With GGA-PBEsol, we obtain for monoclinic Co₂AgAl₃ (Cm, #8) (under 1.5 GPa) a volume of 13.1 Å³ per atom.
With GGA-PBE, we obtain for orthorhombic Lu₂Ni₃Si₅ (Ibam, #72) (+2% [010] uniaxial strain) a volume of 14.8 Å³ per atom.
With GGA-PBE, we obtain for cubic Sr₂CoWS₆ (Fm-3m, #225) (under 2 GPa) a volume of 20.3 Å³ per atom.
Calculations on hexagonal TiSe (P6₃/mmc, #194) with GGA-PBEsol yield a volume of 16.5 Å³ per atom. Experiment gives it a volume of 17.06 Å³/atom (diffraction).
With LDA, we obtain for orthorhombic CrSBr (Pmmn, #59) (+0.8% [001] uniaxial strain) a volume of 21.0 Å³ per atom.
With GFN1-xTB (tight binding), we obtain for rhombohedral TaSi₄C₅ (R3m, #160) a volume of 11.8 Å³ per atom.
With LDA, we obtain for 4H-C a volume of 5.5 Å³ per atom. In experiments on C (Fd-3m), the volume is 5.67 Å³/atom (diffraction).
With MACE-MPA-0+D3(BJ) (machine-learned potential), we obtain for orthorhombic Cd₂SnZnO₄ (Amm2, #38) (under 4 GPa) a volume of 13.4 Å³ per atom.
With LDA, we obtain for tetragonal In₃As₂Sb (I-4m2, #119) a volume of 29.5 Å³ per atom.
Calculations on defect chalcopyrite ZnGa₂S₄ with r²SCAN yield a volume of 20.9 Å³ per atom.
With rev-vdW-DF2, we obtain for tetragonal MgSnO₂ (P4/nmm, #129) a volume of 14.9 Å³ per atom.
With PET-MAD-S 1.6+D3(BJ) (machine-learned potential), we obtain for monoclinic Sc₂InGaAl₂N₆ (C2, #5) a volume of 10.1 Å³ per atom.
Calculations on Mg2Cd2Zn3O7 (R3m) (-1.2% biaxial strain in the (0001) plane) with BLYP+D3 yield a volume of 13.6 Å³ per atom.
Calculations on monoclinic HfZr₂TiO₈ (Cm, #8) with SevenNet-0 (machine-learned potential) yield a volume of 14.0 Å³ per atom.
Calculations on monoclinic Ru₃AuAlB₇ (Pm, #6) ((001) plane strained biaxially by +2%) with GGA-PBEsol yield a volume of 10.2 Å³ per atom.
Calculations on cubic MgZnPt₆O₈ (Pm-3, #200) with MACE-MPA-0 (machine-learned potential) yield a volume of 12.1 Å³ per atom.